Calculated properties

Cd2GeTe4 (I-4) | SevenNet-l3i5 (machine-learned potential) (remark: without LO-TO splitting) | ω_max(Γ) 219 cm^-1
Cd3Al2Se6 (R3, rhombohedral) | GGA-PBEsol | electron effective mass 0.15 m₀
SrCuO2 (P4/mmm, tetragonal), on the lattice of CaCuO2 | MACE-MPA-0 (machine-learned potential) (remark: without LO-TO splitting) | ω_max(Γ) 560 cm^-1 [experimental value: unstrained SrCuO2 (Cmcm): highest zone-centre phonon 580 cm⁻¹ (single crystal, polarized far-infrared reflectivity fit)]
Ba4Zr3PbO12 (Im-3m), +1.6% uniaxial strain along [111] | GGA-PBEsol | energy difference ΔE with respect to the unstrained lattice 2.324 meV atom⁻¹ | applied uniaxial stress (σ > 0 for tension) 3.130 GPa
SrYGa (P4/nmm, tetragonal) | HSE06 hybrid DFT (remark: doubtful: it includes the strain energy of another functional's geometry) | formation energy from the elements -0.41 eV/atom
B2 ScRu | PET-OMAD-S (machine-learned potential) | cell volume per atom 15.8 Å^3/atom [experimental value: volume 16.43 Å³/atom (diffraction)]
Sr2CuZnO4 (P4/mmm, tetragonal), +2% biaxial strain in the (001) plane | r2SCAN meta-GGA (remark: without LO-TO splitting) | ω_max(Γ) 764 cm^-1
TaMo3S4Se4 (P3m1, trigonal) | GGA-PBEsol | calculated bandgap energy 0.00 eV
3C-silicon carbide, -0.5% biaxial strain in the (111) plane | EDIP (force field) | cell volume per atom 10.3 Å^3/atom [experimental value: unstrained SiC (F-43m): volume 10.35 Å³/atom (diffraction)]
Sr2Zn2In2Al3Ga (C2), on the lattice of Sr2Zn2In2Cd3Ga | r2SCAN meta-GGA | lowest optical phonon frequency at Γ (imaginary shown as negative) 61.33 cm^-1
Ca3WO6 (tricalcium tungstate) (P21/c, monoclinic), +1.2% biaxial strain in the (100) plane | HSE06 hybrid DFT | a 5.512 Å | b lattice parameter 5.877 Å | unit-cell edge length c 9.828 Å | crystal density 5.088 g/cm^3 | mean NN distance 2.040 Å | minimum distance from Ca to its nearest neighbors 2.291 Å [experimental value: Ca3WO6 (P21/c): a = 5.546, b = 5.809 Å (powder X-ray diffraction, on the paper's own axes)]
Sn4GeSi3 (R3m, rhombohedral), +2.25% shear strain between [1-100] and [0001] | HSE06 hybrid DFT (remark: doubtful) | calculated minimum direct energy gap 0.341 eV
FeIr2Rh (I-4m2, tetragonal), at 2 GPa | HISS | cell volume per atom 13.4 Å^3/atom
CaNbNO2 (P4mm, tetragonal) | HSE06 hybrid DFT | calculated minimum direct energy gap 3.426 eV
SrIr2In2 (I4/mmm, tetragonal) | HSE06 hybrid DFT | C33 183.2 GPa | C44 38.69 GPa | Poisson's ratio (Voigt–Reuss–Hill average) 0.344 | speed of sound (longitudinal, polycrystalline) 3.890 km s⁻¹ | v_t (polycrystal) 1.897 km s⁻¹ | θ_D^el 225.1 K
CdB2GeO6 (R-3, rhombohedral) | DFT-LDA | C13 113.9 GPa | C33 190.0 GPa | C44 54.10 GPa | Poisson's ratio (Voigt–Reuss–Hill average) 0.310 | speed of sound (longitudinal, polycrystalline) 7.224 km s⁻¹ | v_t (polycrystal) 3.790 km s⁻¹
chalcopyrite copper gallium sulfide, -3% uniaxial strain along [110] | HSE06 hybrid DFT | mean strain normal to the load axis 0.853 %
In4AlP4As (Imm2, orthorhombic), on the lattice of In4AlP4Sb | r2SCAN meta-GGA | mean NN distance 2.555 Å | average As-site bond length (4 nearest neighbors) 2.647 Å
SnVS3Se (P3m1, trigonal) | optB88-vdW | net magnetic moment μ 0.10 μ_B/atom
TaAs (tantalum arsenide) (I41md, tetragonal), +1% uniaxial strain along [001] | HISS | energy difference ΔE with respect to the unstrained lattice 1.254 meV atom⁻¹ | applied uniaxial stress (σ > 0 for tension) 2.365 GPa
NbZr2C (Cmcm, orthorhombic), +3% biaxial strain in the (010) plane | PET-OMat-S (machine-learned potential) | lowest optical phonon frequency at Γ (imaginary shown as negative) -96.34 cm^-1
Ag3NbS2TeSe (Cm, monoclinic) | HSE06 hybrid DFT | calculated bandgap energy 2.09 eV
Co2FePd5 (I4/mmm, tetragonal) | HSE06 hybrid DFT | cell volume per atom 14.4 Å^3/atom
Ti2NP (P63/mmc, hexagonal) | GGA-PBEsol | electronic density of states near the Fermi level (within about 0.2 eV) 0.261 states/eV per atom | G_Hill 141.5 GPa | isotropic Young's modulus in the Voigt–Reuss–Hill (VRH) scheme 347.7 GPa | C11 347.9 GPa | C12 119.3 GPa | C13 148.2 GPa
GaNbO4 (F-43m) | MS-B86bl | cell volume per atom 25.2 Å^3/atom [experimental value: GaNbO4 (C2): volume 12.59 Å³/atom (diffraction)]
ZrHf2Ru3 (P4/mmm) | GGA-PBEsol | product of resistivity and electron mean free path in the ab plane 18.55 10⁻¹⁶ Ω m² | ρλ product along [001] 20.35 10⁻¹⁶ Ω m² | Poisson's ratio (Voigt–Reuss–Hill average) 0.300 | speed of sound (longitudinal, polycrystalline) 5.183 km s⁻¹ | v_t (polycrystal) 2.773 km s⁻¹ | θ_D^el 361.1 K
Zr4AgZn (P4/mmm, tetragonal), on the lattice of Ti4AgZn | r2SCAN meta-GGA | electronic density of states near the Fermi level (within about 0.2 eV) 0.674 states/eV per atom | direction-averaged ω_p 4.123 eV | in-plane Drude plasma frequency 4.188 eV | Drude ħω_p (c-axis component) 3.991 eV | product of resistivity and electron mean free path, averaged over directions 13.12 10⁻¹⁶ Ω m² | product of resistivity and electron mean free path in the ab plane 12.29 10⁻¹⁶ Ω m²
Si2N2O (disilicon dinitride oxide) (Cmc21, orthorhombic), +3% biaxial strain in the (001) plane | GGA-PBEsol | calculated minimum direct energy gap 4.511 eV
α-PbO2-type germanium dioxide, +3% shear strain between [010] and [100] | TPSSh | calculated minimum direct energy gap 3.307 eV [experimental value: unstrained GeO2 (rutile, P42/mnm): band gap 4.68 eV (10 K, optical absorption)]
Li2TiF6 (lithium hexafluorotitanate) (P-31m, trigonal), +3.38% shear strain between [0001] and [1-100] | r2SCAN meta-GGA | mean NN distance 1.897 Å | minimum distance from Li to its nearest neighbors 1.963 Å | largest Li–ligand distance in the first coordination shell 2.061 Å
IrCu2Al (I4/mmm, tetragonal) | HSE06 hybrid DFT | electronic density of states near the Fermi level (within about 0.2 eV) 0.363 states/eV per atom | mean magnitude of the group velocity on the Fermi surface 7.289 10⁵ m/s
Ni2Si3 (P63/mmc, hexagonal) | HSE06 hybrid DFT | formation energy from the elements -0.40 eV/atom